Computed values

| Formula | Space group | Case | Functional | E_form [eV atom⁻¹] | experiment |
|---|---|---|---|---|---|
| ZrHf2N4 | No. 12 | - | r²SCAN | -1.9 | - |
| PdMg11Ca | No. 12 | - | r²SCAN | -0.1 | - |
| N2S3O2 | No. 15 | - | r²SCAN+rVV10 | -0.2 | - |
| TiRuGe | Ima2 | - | r²SCAN | -0.7 | - |
| Ag2BaSiS4 | No. 23 | - | r²SCAN | -1.1 | - |
| ScWN3 | R3c | - | r²SCAN | -1.1 | - |
| Ag16Hg8Ge7IrS32 | No. 1 | - | r²SCAN | -0.3 | - |
| SrBeSbH | P4/nmm | - | r²SCAN+rVV10 | -0.6 | - |
| cubic BaTiO3 | Pm-3m | no spin | r²SCAN+rVV10 | -3.5 | BaTiO3 (P4mm): formation enthalpy = -1659.8 kJ/mol (298 K) |
| Mo3In17AsO36 | No. 1 | - | HSE06 | -1.6 | - |
| CdNa2SiO4 | No. 121 | - | r²SCAN | -2.2 | - |
| InSbTe4 | No. 12 | - | optB86b-vdW | -0.1 | - |
| Ir3U | No. 221 | - | r²SCAN | -0.7 | - |
| Zr5Sc2O13 | No. 2 | - | r²SCAN | -3.7 | - |
| Ta3Te4 | No. 176 | - | r²SCAN+rVV10 | -0.3 | - |
| NaCHN4·H2O | No. 51 | - | r²SCAN+rVV10 | -0.4 | - |
| Ba3OSe2 | No. 15 | - | r²SCAN+rVV10 | -2.5 | - |
| hexagonal InNi3 | - | - | r²SCAN+rVV10 | -0.1 | formation enthalpy = -46.93 kJ/mol (298.15 K, experimental value quoted from Schmid) |
| Ir2W | No. 71 | - | r²SCAN | -0.2 | - |
| SnPd7Sm8Sb16 | No. 119 | non-spin-polarized | r²SCAN | -0.9 | - |
| CrAl24Y7O48 | No. 5 | - | HSEsol | -3.3 | - |
| La2SnSb | Cmcm | - | r²SCAN | -1.2 | - |
| Mn2Ti Laves phase | - | - | r²SCAN | -0.1 | formation enthalpy = -87 kJ/mol (give or take 0.023, at 298 K, by drop calorimetry) |
| SnTiO4 | No. 113 | - | r²SCAN | -2.6 | - |